Computed values

With PBE, we obtain for Ca2NiN2 (I4/mmm) a compression modulus of 85 GPa.
With HSE06, we obtain for RbBe$_2$F$_5$ (P31m, no. 157) a computed minimum direct band gap of 9.26 eV.
Calculations on antifluorite Na$_2$O (ion: Na, by: vacancy, directions: 1) with a learned potential (on structures that it relaxed and DFT didn't) yield a MLIP migration energy for vacancy-mediated Na diffusion along the most favorable pathway of 0.22 eV.
Calculations on Cs$_2$Be$_3$S$_4$ (C222, no. 21) with PBE yield a mean atomic volume of 21.9 Å³/atom.
With r2SCAN's bands with HSE06's correction to the gap (with spin-orbit coupling), we obtain for cubic antiperovskite Sr$_3$SbN (temperature: 300, carriers: holes, doping: 19) a computed band gap in the presence of spin-orbit coupling of 0.92 eV. Experimentally, it has a band gap of 1.15 eV (powder, diffuse reflectance).
With r2SCAN+rVV10, we obtain for Cs$_2$HgPdCl$_6$ (I4/mmm, no. 139) a magnetization M of 0.00 μB per atom.
With r²SCAN, we obtain for NaBeH$_3$ (P2$_1$, no. 4) a ΔE$_f$ of -0.26 eV per atom.
With r²SCAN, we obtain for V$_2$As$_3$ (C2/m, no. 12) a ΔE$_f$ of -0.33 eV per atom.
Calculations on NiC$_6$I$_2$ (R$\bar{3}$m, no. 166) with r2SCAN+rVV10 yield a modulus of rigidity of 43 GPa and a Young modulus of 107 GPa.
Calculations on TiPdGe (P$\bar{6}$2m, no. 189) with r²SCAN yield a theoretical density of 8.08 g cm⁻³, a decomposition energy (negative if stable) of 30 meV atom⁻¹, a cohesive energy of 4.93 eV per atom and a DOS(E$_F$) of 0.36 per eV per atom.
With r²SCAN, we obtain for Sr$_4$CuO$_5$ (Cmcm, no. 63) a mean atomic volume of 16.1 Å³/atom.
With r²SCAN, we obtain for LuMn$_6$GaGe$_5$ (P$\bar{6}$m2, no. 187) a maximum magnetic moment on an individual atom of 2.55 Bohr magnetons, a net magnetization of 0.00 T, an unsigned degree of spin polarisation at E$_F$ of 0.0 % and a min(E$_{non}$-FM) − E$_{FM}$ of -16 meV per magnetic atom.